DFT results

When WSe2 (P63/mmc) is measured, the volume is 20.26 Å³/atom (diffraction). GFN1-xTB (tight binding) predicts that 3R-tungsten diselenide has a volume of 18.8 Å3/atom.